Task: estimate the PBE result for cubic Fe$_{3}$Pt (Fm$\bar{3}$m, #225).
Answer: cell volume per atom 13.1 Å3/atom
When Fe3Pt (Pm-3m) is measured, the volume is 14.49 Å³/atom (diffraction).

Q: What does r2SCAN give for orthorhombic InOsO$_{4}$ (P2$_{1}$2$_{1}$2, #18)?
A: The cell volume per atom is 11.7 Å3/atom.

Task: estimate the r2SCAN result for SrRu2P2 (I4/mmm).
Answer: cell volume per atom 18.4 Å3/atom

Task: estimate the r2SCAN+rVV10 result for NaNi3CoO8 (P-3m1).
Answer: cell volume per atom 10.1 Å3/atom

Task: estimate the PBE result for trigonal La$_{5}$Os$_{4}$Cu$_{4}$Br$_{2}$ (P$\bar{3}$m1, #164).
Answer: cell volume per atom 25.9 Å3/atom

Task: estimate the r2SCAN+rVV10 result for cubic Cs$_{2}$NiSnCl$_{6}$ (Fm$\bar{3}$m, #225).
Answer: cell volume per atom 27.6 Å3/atom

Task: estimate the r2SCAN result for monoclinic MgBe$_{2}$Nb$_{2}$S$_{6}$ (Pc, #7).
Answer: cell volume per atom 16.9 Å3/atom

Q: What does r2SCAN+rVV10 give for TaVH2Se4 (P-6m2)?
A: The cell volume per atom is 16.3 Å3/atom.

Task: estimate the optB86b-vdW result for Li(NH3)I (Cmc21).
Answer: cell volume per atom 16.0 Å3/atom

Q: What does PBE give for tetragonal thallium monosulfide (I4/mcm, #140)?
A: The cell volume per atom is 27.9 Å3/atom.
Measurements on it find a volume of 25.76 Å³/atom (diffraction).

Q: What does PBE give for cobalt triantimonide skutterudite?
A: The cell volume per atom is 23.7 Å3/atom.
Experimentally, it has a volume of 23.69 Å³/atom (diffraction).

Q: What does r2SCAN give for hexagonal LuAl$_{3}$C$_{3}$ (P6$_{3}$/mmc, #194)?
A: The cell volume per atom is 12.1 Å3/atom.

Task: estimate the r2SCAN+rVV10 result for orthorhombic MnCoSi (Pnma, #62).
Answer: cell volume per atom 11.9 Å3/atom
In the lab, it shows a volume of 12.34 Å³/atom (diffraction).

Q: What does r2SCAN+rVV10 give for CrSiN2 (I-42d)?
A: The cell volume per atom is 10.4 Å3/atom.

Q: What does PBE give for B2O3 (R-3c)?
A: The cell volume per atom is 6.3 Å3/atom.
Experiment gives B2O3 (P3121) a volume of 9.05 Å³/atom (diffraction).

Q: What does r2SCAN give for tetragonal K$_{2}$Ag$_{2}$TiS$_{4}$ (P4$_{2}$/mcm, #132)?
A: The cell volume per atom is 25.3 Å3/atom.

Q: What does r2SCAN+rVV10 give for KMg4P3 (R-3m)?
A: The cell volume per atom is 23.0 Å3/atom.

Task: estimate the r2SCAN+D4 result for AgCSO3F3 (R-3).
Answer: cell volume per atom 14.1 Å3/atom
As measured, AgCSO3F3 (R-3) has a volume of 14.78 Å³/atom (100 K, diffraction).

Q: What does r2SCAN give for trigonal LiEu$_{3}$N$_{2}$ (P$\bar{3}$m1, #164)?
A: The cell volume per atom is 22.5 Å3/atom.

Q: What does PBE give for cubic Ti$_{3}$Ni$_{4}$Sb$_{4}$ (P$\bar{4}$3m, #215)?
A: The cell volume per atom is 18.8 Å3/atom.

Task: estimate the r2SCAN+rVV10 result for monoclinic CsTi$_{2}$ICl$_{4}$ (C2/m, #12).
Answer: cell volume per atom 29.0 Å3/atom

Q: What does r2SCAN give for Zr14Nb2Fe3 (P6/mmm)?
A: The cell volume per atom is 20.7 Å3/atom.

Q: What does r2SCAN give for monoclinic BiHgScS$_{4}$ (C2/m, #12)?
A: The cell volume per atom is 23.5 Å3/atom.

Task: estimate the PBE result for hexagonal Mn$_{2}$ReN$_{3}$ (P6$_{3}$/mmc, #194).
Answer: cell volume per atom 10.3 Å3/atom